We ran PBEsol on the neutral point defect Cᵢ in NiAl₇ (C2/m, monoclinic) (32-atom simulation cell) and found that its density of states within about 0.4 eV of the Fermi level is 0.354 states/eV per atom.

We ran rev-vdW-DF2 on Bi₂Sb₂SeTe₅ (Pm, monoclinic) (remark: doubtful: the gap is so narrow that the bands may be inverted) and found that its hole mass (harmonic mean over directions) is 0.096 m_e.

We ran PBEsol on the (11-20) surface of AlGaAs2 (P3m1) (16.0 Å film) and found that its calculated band gap is 1.06 eV.

When a 2D sheet of SnGeSb₄Se₈ is calculated with LDA (remark: doubtful: so small a gap may close between the k-points), the calculated band gap is 0.05 eV.

When the neutral point defect Zn_Al in ZnAl (R-3m, rhombohedral) (50-atom simulation cell, Zn-rich chemical potentials) is calculated with LDA, the defect formation energy is 0.14 eV.

When a (101) surface slab of NiFe (film thickness ~8 Å) is calculated with PBE, the lattice constant a is 2.514 Å, the lattice constant b is 4.372 Å, the mean distance to the nearest neighbour is 2.474 Å and the height between the outermost atoms is 6.139 Å.

We ran PBEsol on the (100) surface of platinum dibismuthide (I4/mmm, tetragonal) (thickness t = 5.1 Å) and found that its surface energy is 0.79 J/m2.

Experiment gives BAs (F-43m) a shear modulus of 128 GPa (zinc blende, single crystal, from measured elastic constants), a Young's modulus of 388 GPa (cubic, single crystal), a C11 of 285 GPa (cubic, single crystal, 298 K), a C12 of 79.5 GPa (cubic, single crystal, 298 K), a C44 of 149 GPa (zinc blende, single crystal, 300 K, picosecond ultrasonics with literature bulk modulus) and a Poisson's ratio of 0.22 (cubic). We ran PET-OMAD-S+D3(BJ) (machine-learned potential) on cubic boron monoarsenide and found that its shear modulus (Hill average) is 110.8 GPa, its Young's modulus (Hill average) is 263.2 GPa, its elastic constant C11 is 251.6 GPa, its elastic constant C12 is 84.67 GPa, its elastic constant C44 is 134.0 GPa and its Poisson's ratio (Hill average) is 0.187.

When the (001) surface of LiAlSi (P4/nmm, tetragonal) (thickness t = 13.2 Å) is calculated with rev-vdW-DF2, the density of states within about 0.2 eV of the Fermi level is 0.150 states/eV per atom.

We ran PW91 on a neutral H interstitial in Hf5CN4 (I4/m) (30-atom cell, from the pure elements) (remark: doubtful: it includes the strain energy of another functional's geometry) and found that its defect formation energy is 1.46 eV.

When TiZr2N3 (P-3m1) is calculated with optB88-vdW, the density of states within about 0.4 eV of the Fermi level is 0.369 states/eV per atom.

In experiments on WSi2 (I4/mmm), the work function is 4.7 eV (300 K). When the (0001) surface of hexagonal WSi2 (P6222) (11.0 Å film) is calculated with LDA, the work function is 4.59 eV.

When the (010) surface of Ge₂N₂O (Cmc2₁, orthorhombic) (thickness t = 11.7 Å) is calculated with RPBE, the electron affinity is 4.70 eV.

We ran PBE on the point defect Hf_W in tungsten digermanide (Immm, orthorhombic) (+0.8% (100) epitaxial strain, dopant fraction 1/9) and found that its lattice constant a is 3.354 Å, its lattice constant b is 3.370 Å, its lattice constant c is 8.357 Å, its mean distance from the doped site to its 10 nearest neighbours is 2.791 Å and its change in volume per atom is 0.835 %.

When the point defect Nb_W in WReO₆ (Fm-3m, cubic) (1 out of 4) is calculated with PET-MAD-S 1.6 (machine-learned potential), the substitution energy is -1.15 eV.

When the (0001) surface of hexagonal yttrium sesquioxide (P-3m1, trigonal) (thickness t = 17.4 Å) is calculated with HSEsol, the ionization energy is 7.42 eV.